First-principles data

compound & space group & system & experiment & functional & remark & result \\
\hline
intermetallic Sr$_{2}$AgZn & No. 38 & (013) face & - & r²SCAN & - & surface energy 0.5 J/m² \\
Cd(NO$_{3}$)(OH)·H$_{2}$O & No. 61 & - & volume = 10.44 Å³/atom (diffraction) & HSE06+D3 & - & volume 10 Å³ per atom \\
intermetallic Ti$_{2}$Zn$_{2}$Al & No. 83 & (211) face & - & r²SCAN & - & work function 4.3 eV \\
Sr$_{4}$BiZrV$_{6}$O$_{22}$ & No. 1 & - & - & r²SCAN & - & volume 14 Å³ per atom \\
Ag8Au(BC4N4)7(CN)4 & Cm & - & - & r²SCAN & - & density 2.22 g/cm³; energy above competing phases 598 meV/atom; cohesive energy 5.48 eV/atom \\
N6 Tb1 Ti4 & #63 & - & - & r²SCAN & - & shear modulus 159 GPa; Young's modulus 391 GPa \\
Mg2Ni4C & Fd-3m & - & - & r²SCAN & - & net magnetic moment 0.0 μB per atom \\
rubidium dysprosium selenide RbDySe$_{4}$ & No. 125 & - & - & r2SCAN+rVV10 & 4f moments left out & net magnetic moment 0.0 μB per atom \\